First-principles data

Q: What does r2SCANh give for LiN3 (space group C2/m)?
A: The formation energy is -0.1 eV per atom.
Experimentally, it has a formation enthalpy of 2.6 kcal/mol (298 K).

Task: estimate the BLYP result for ErSi2 (space group P6/mmm).
Answer: formation energy -0.3 eV per atom

Task: estimate the revPBE+D3 result for Ba2TbNbO6 (space group I4/m).
Answer: formation energy -3.1 eV per atom

Q: What does DFT-PBEsol give for Cr2N (space group P-31m)?
A: The formation energy is -0.5 eV per atom.
As measured, it has a formation enthalpy of -25.2 kcal/mol (298 K).

Q: What does DFT (r2SCAN) give for TiAu2 (space group I4/mmm)?
A: The formation energy is -0.5 eV per atom.

Q: What does PET-MAD (a learned potential that was trained on r2SCAN), at its own relaxed structure and not DFT's give for CsCl-type PtSc?
A: The formation energy is -1.3 eV per atom.
Measurements on it find a formation enthalpy of -209.6 kJ/mol, or -1.086 eV/atom.

Q: What does r2SCAN0 give for MoOCl2 (space group C2/m)?
A: The formation energy is -1.5 eV per atom.
In experiments on it, the formation enthalpy is -126 kcal/mol, or -1.37 eV/atom (298 K).

Task: estimate the vdW-DF2 result for GaSm4SbS9 (space group Aea2).
Answer: formation energy -1.7 eV per atom

Task: estimate the r2SCAN+D4 result for FeB-type NiY (space group Pnma).
Answer: formation energy -0.4 eV per atom

Task: estimate the DFT (r2SCAN) result for L21 AlZrPd2.
Answer: formation energy -0.8 eV per atom

Q: What does hybrid DFT (HSE06) give for Cd3Cs2Te4 (space group Ibam)?
A: The formation energy is -0.9 eV per atom.

Task: estimate the MS2 result for half-Heusler LuPtBi (space group F-43m).
Answer: formation energy -1.0 eV per atom

Task: estimate the HSEsol result for Ta2NiBa3O9 (space group P-3m1).
Answer: formation energy -3.0 eV per atom

Q: What does vdW-DF2 give for antifluorite PbMg2?
A: The formation energy is -0.1 eV per atom.
As measured, it has a formation enthalpy of -52.72 kJ/mol.

Q: What does r2SCAN+rVV10, corrected for spin-orbit coupling give for D024 HfPd3 (space group P63/mmc)?
A: The formation energy is -0.9 eV per atom.
Experimentally, it has a formation enthalpy of -354 kJ/mol.

Task: estimate the DFT (r2SCAN) result for Ni4B3 (space group Pnma).
Answer: formation energy -0.3 eV per atom
As measured, Ni4B3 (Pnma) has a formation enthalpy of -179.1 kJ/mol (orthorhombic, 298 K).

Task: estimate the r2SCAN, corrected for spin-orbit coupling result for La4FeSb2S10 (space group Pbcm).
Answer: formation energy -1.6 eV per atom

Q: What does r2SCAN+rVV10 give for HgIn2Se4 (space group I-4)?
A: The formation energy is -0.6 eV per atom.

Task: estimate the MACE-MPA-0 (a learned potential that was trained on PBE), at its own relaxed structure and not DFT's result for Hf5Sn3 (space group P63/mcm).
Answer: formation energy -0.4 eV per atom

Task: estimate the MS2 result for millerite (NiS).
Answer: formation energy -0.4 eV per atom
As measured, NiS (R3m) has a formation enthalpy of -82 kJ/mol (millerite, 298.15 K).

Q: What does DFT (r2SCAN) give for Zr2Ba3S7 (space group P4_2/mnm)?
A: The formation energy is -2.2 eV per atom.

Task: estimate the RPBE result for HoPO4 (space group I4_1/amd).
Answer: formation energy -2.8 eV per atom
Experiment gives it a formation enthalpy of -1972 kJ/mol (powder, 298.15 K, oxide-melt solution calorimetry).

Q: What does DFT (r2SCAN) give for C14 Laves phase Cr2Ti?
A: The formation energy is 0.1 eV per atom.

Task: estimate the r2SCAN+D3 result for Ca5B3O9F (space group Cm).
Answer: formation energy -3.3 eV per atom

Q: What does rVV10 give for chalcopyrite GaCuS2?
A: The formation energy is -0.6 eV per atom.

Task: estimate the r2SCANh result for NiPS3 (space group C2/m).
Answer: formation energy -0.5 eV per atom

Task: estimate the LAK result for C15 Ir2Nd.
Answer: formation energy -0.8 eV per atom
In experiments on it, the formation enthalpy is -202.8 kJ/mol (powder, direct synthesis calorimetry).

Q: What does rVV10 give for Mn3B4 (space group Immm)?
A: The formation energy is -0.4 eV per atom.
Measurements on it find a formation enthalpy of -236.4 kJ/mol (orthorhombic, 298 K).

Task: estimate the MACE-MPA-0 (a learned potential that was trained on PBE), at its own relaxed structure and not DFT's result for TaCl5 (space group C2/m).
Answer: formation energy -1.3 eV per atom
Experiment gives it a formation enthalpy of -205.05 kcal/mol (298 K, chlorination calorimetry).

Q: What does r2SCAN+rVV10 give for AlB2-type VB2 (space group P6/mmm)?
A: The formation energy is -0.8 eV per atom.
Experiment gives it a formation enthalpy of -203.9 kJ/mol (hexagonal).

Task: estimate the DFT (r2SCAN) result for Li2BeF4 (space group R-3).
Answer: formation energy -3.3 eV per atom
In the lab, it shows a formation enthalpy of -2273 kJ/mol (298 K, Kubaschewski's thermochemical tables).

Task: estimate the SCAN result for AlO2H (space group Pmn2_1).
Answer: formation energy -2.5 eV per atom
In the lab, Al2O3(H2O) (boehmite, Cmcm) shows a formation enthalpy of -1975.4 kJ/mol (298 K).